Computed values

Zr2Ti2Ru3N7 (space group R3m), -0.5% biaxial strain in the (0001) plane by r2SCAN -> strain normal to the (0001) plane 0.590 %
MgFePd6 (space group P4/mmm) by EAM (force field) -> elastic constant C44 55.02 GPa, Poisson's ratio (Hill average) 0.386, longitudinal speed of sound in a polycrystal 4.590 km/s, transverse speed of sound in a polycrystal 1.976 km/s, elastic Debye temperature 269.3 K
IrSbP (space group P21/c) by r2SCAN -> electron effective mass 1.42 m_e
CoIrNi2Cu2 (space group C2/m), keeping the CoIrPt2Cu2 lattice by PBEsol -> magnetic moment 0.5 μB/atom
NbZrN2 (space group P-6m2) by RPA@r2SCAN -> formation energy -1.5 eV/atom
Co4PtPdNi2 (space group Cmmm), P = 10 GPa by r2SCAN -> density of states within about 0.2 eV of the Fermi level 0.763 states/eV per atom, spin polarisation near the Fermi level -64.65 %, shear modulus (Hill average) 99.86 GPa, Young's modulus (Hill average) 265.2 GPa, largest spin moment on one atom 2.048 μB, Poisson's ratio (Hill average) 0.328
D023 MnPd3 (space group I4/mmm), (001) biaxial strain, ε = -1.5% by SevenNet-0 (machine-learned potential) -> energy relative to the unstrained cell 2.057 meV/atom, mean in-plane stress, positive in tension -1.510 GPa
ordered Rb0.5Cs2.5As (space group P3m1) by MACE-MPA-0 (machine-learned potential) -> bulk modulus 10 GPa
B2 CoFe (space group Pm-3m), +0.8% strain applied along the [001] axis by EAM (force field) -> energy relative to the unstrained cell 0.168 meV/atom, uniaxial stress, positive in tension 0.595 GPa
orpiment (arsenic trisulfide), -2.4% strain applied along the [001] axis by evGW0@r2SCAN -> computed band gap 2.9 eV [measured: unstrained As2S3 (monoclinic alpha (orpiment), P21/c): band gap 2.7 eV (optical absorption)]
C3F3BrN2S3 (space group P21/m) by LDA -> computed band gap 1.6 eV
Y4Ir7Pb6 (space group Im-3m), +0.5% strain applied along the [001] axis by PBEsol -> density of states within about 0.4 eV of the Fermi level 0.410 states/eV per atom, energy relative to the unstrained cell 0.307 meV/atom, uniaxial stress, positive in tension 0.961 GPa
Y5ScNi2Zn4 (space group C2/m), (001) biaxial strain, ε = +3% by HSE12s -> volume 22 Å³/atom
Ni2CoAl3 (space group P4/mmm) by PBEsol -> formation energy -0.7 eV/atom
černýite (copper cadmium tin sulfide), -1% strain applied along the [110] axis by HSE06 -> lattice constant a 5.589 Å, lattice constant c 10.99 Å, density 4.708 g/cm³, mean distance to the nearest neighbour 2.374 Å, shortest distance from Sn to its first shell of neighbours 2.413 Å, longest distance from Sn to its first shell of neighbours 2.416 Å [measured: unstrained Cu2CdSnS4 (stannite, I-42m): density 4.778 g/cm³ (300 K, X-ray); unstrained Cu2CdSnS4 (tetragonal, I-42m): a = 5.581 Å]
XA-type Fe2CoSi, (001) biaxial strain, ε = +2% by PBEsol -> volume 11 Å³/atom
In6PSb5 (space group Pmmm) by HSE06 (remark: doubtful: it includes the strain energy of another functional's geometry) -> formation energy 0.2 eV/atom
C8H26Al2N4 (space group P-1), +2% biaxial strain in the (001) plane by rVV10 (remark: doubtful) -> hole mass (harmonic mean over directions) 3.253 m_e
Sc2VAsO8 (space group Amm2) by PBEsol (remark: doubtful) -> hole mass (harmonic mean over directions) 1.752 m_e
ordered MgS0.2Te0.8 (space group Imm2) by HSE06 -> computed band gap 2.9 eV
In2BiSb (space group P21/m), (100) biaxial strain, ε = +0.75% by PBEsol -> longest distance from Sb to its first shell of neighbours 3.041 Å, strain normal to the (100) plane -1.216 %
Er2Pt2In (space group P4/mbm) by PBEsol -> formation energy -1.0 eV/atom
BaSiN2 (space group I-42d) by PBEsol -> elastic Debye temperature 390.4 K
CdZr2Mo (space group P4/mmm) by r2SCAN (remark: doubtful) -> lattice constant c 6.883 Å